formula  space group  case  measured  functional  remark  result
ordered Mg₀.₅Hg₀.₅Te  P4/mmm, no. 123  -  -  MACE-MPA-0 (machine-learned potential)  -  Hill shear modulus 16.87 GPa; Hill Young's modulus EH 44.48 GPa; elastic constant C11 64.68 GPa; elastic constant C12 32.98 GPa; elastic constant C13 27.09 GPa; elastic constant C33 63.56 GPa
β-GaS  P6₃/mmc, no. 194  -2.25% (0001) biaxial strain, out-of-plane dimension fixed  unstrained GaS (hexagonal layered, P63/mmc): highest zone-centre phonon 360 cm⁻¹ (300 K, Raman spectroscopy)  PBE+D3  without LO-TO splitting  highest optical phonon frequency at Γ 382 cm^-1
CsCl-type CsI  -  P = 8 GPa  -  SCAN  doubtful  hole effective mass (harmonic mean over directions) 0.615 mₑ
rock-salt LiCl  -  -  volume 17.00 Å³/atom (diffraction)  r2SCAN+rVV10  -  volume 16.4 Å³/atom
ordered Cd₀.₈Zn₀.₂Te  Imm2, no. 44  -3% (001) biaxial strain, out-of-plane dimension fixed  -  r2SCAN  -  mean in-plane stress σ∥ (positive = tensile) -3.116 GPa
Al₂Ga₂PAs₃  P4̄m2, no. 115  +1% (001) biaxial strain, out-of-plane dimension fixed  -  PBEsol  doubtful  average high-frequency dielectric constant 11.13; static refractive index n(0) averaged over directions 3.336
HfLu₂SiO₇  Cm, no. 8  -  -  RPBE  doubtful  hole effective mass (harmonic mean over directions) 3.485 mₑ
MoW₃S₆Se₂  Imm2, no. 44  (010) biaxial strain, ε = -1%  -  PBE+D3(BJ)  -  hole effective mass (harmonic mean over directions) 0.756 mₑ; strain energy 3.355 meV atom⁻¹; mean in-plane stress σ∥ (positive = tensile) -2.888 GPa
HfSn3Se8  Cmmm  at 1.5 GPa  -  PBEsol  -  DOS near EF (about ±0.4 eV) 0.350 states/eV per atom
FeCsTe₂  C2/c, no. 15  -  -  PET-OMat-S (machine-learned potential)  -  volume 39.3 Å³/atom
ordered In₀.₇₅Ga₀.₂₅P  Pmm2, no. 25  +3% (001) biaxial strain, out-of-plane dimension fixed  In0.75Ga0.25P (P63mc): band gap 1.6 eV (nanostructure, 10 K, photoluminescence assigned to band-to-band emission)  PBE+D3(BJ)  -  computed band gap 0.48 eV
MnFeCo3Pd3  P4mm  +0.8% biaxial strain in the (001) plane  -  RPBE  -  net magnetic moment μ 1.61 μ_B/atom
ordered Cd₀.₇₅Zn₀.₂₅F₂  -  2D sheet  -  HSE06@PBE  -  ionization potential (IP) 10.41 eV
InGa₂B₃As₆  P3m1, no. 156  at the lattice parameters of Ga₂InB₃P₆  -  LDA  -  DOS near EF (about ±0.4 eV) 0.404 states/eV per atom
Ruddlesden-Popper Ba2SnO4  I4/mmm  -3% biaxial strain in the (110) plane  Ba2SnO4 (I4/mmm): density 6.4 g/cm³ (nanostructure, experimental, nanocrystalline powder, hydrostatic in toluene); unstrained Ba2SnO4 (I4/mmm): a = 4.143 Å (neutron powder diffraction)  PBEsol  -  lattice parameter a 4.142 angstrom; length of lattice vector c 12.77 angstrom; ρ_calc 6.945 g cm⁻³; mean distance to the closest neighbouring atom 2.175 angstrom; shortest Sn–neighbor distance in the first coordination shell 2.037 angstrom; maximum distance from Sn to its first-shell neighbors 2.071 angstrom
ordered Ge₀.₂₅Si₀.₇₅  P4̄m2, no. 115  at the lattice parameters of SnSi₃  Ge0.25Si0.75 (diamond-type random alloy, Fd-3m): highest zone-centre phonon 502 cm⁻¹ (film, 300 K, Raman scattering)  GFN1-xTB (tight binding)  without LO-TO splitting  highest optical phonon frequency at Γ 376 cm^-1
ordered ZnSe₀.₅Te₀.₅  P3m1, no. 156  (0001) biaxial strain, ε = +1%  -  PET-OMat-S+D3(BJ) (machine-learned potential)  -  strain energy 1.796 meV atom⁻¹; mean in-plane stress σ∥ (positive = tensile) 1.122 GPa
BN  P6̄m2, no. 187  (0001) biaxial strain, ε = +1.6%  BN (hexagonal (layered), P63/mmc): smallest direct gap 6.42 eV (film, 300 K, photocurrent excitation spectroscopy)  LDA  -  computed smallest valence-to-conduction band gap at the same k-point 4.147 eV
HgAg₅SbO₆  P3̄1c, no. 163  -  -  PBE  -  lattice parameter a 6.022 angstrom; length of lattice vector c 12.47 angstrom; ρ_calc 8.117 g cm⁻³; mean distance to the closest neighbouring atom 2.131 angstrom; shortest Sb–neighbor distance in the first coordination shell 2.043 angstrom; maximum distance from Sb to its first-shell neighbors 2.043 angstrom
RbLiH2  P4/mmm  -  -  PBE  -  elastic constant C13 8.52 GPa; elastic constant C33 34.23 GPa; elastic constant C44 12.09 GPa; Hill-averaged Poisson ratio 0.208; longitudinal wave speed cL in a polycrystal 4.051 km s⁻¹; S-wave velocity of the polycrystalline material 2.461 km s⁻¹
Sn₃S₄Se₂  P3̄m1, no. 164  (0001) biaxial strain, ε = -1.5%  -  MACE-MPA-0+D3(BJ) (machine-learned potential)  -  strain energy 5.376 meV atom⁻¹; mean in-plane stress σ∥ (positive = tensile) -2.523 GPa
ordered Sn₀.₂Si₀.₈C  I4̄m2, no. 119  -  -  r2SCAN  -  formation energy from the elements -0.06 eV per atom
Zr₂Hf₂C₃N  R3m, no. 160  -  -  MACE-MPA-0 (machine-learned potential)  -  elastic constant C44 190.9 GPa; Hill-averaged Poisson ratio 0.217; longitudinal wave speed cL in a polycrystal 7.318 km s⁻¹; S-wave velocity of the polycrystalline material 4.399 km s⁻¹; Debye temperature from elastic constants 622.1 K
zinc-blende Si₀.₅Ge₀.₅  -  -  -  GFN1-xTB (tight binding)  -  volume 23.1 Å³/atom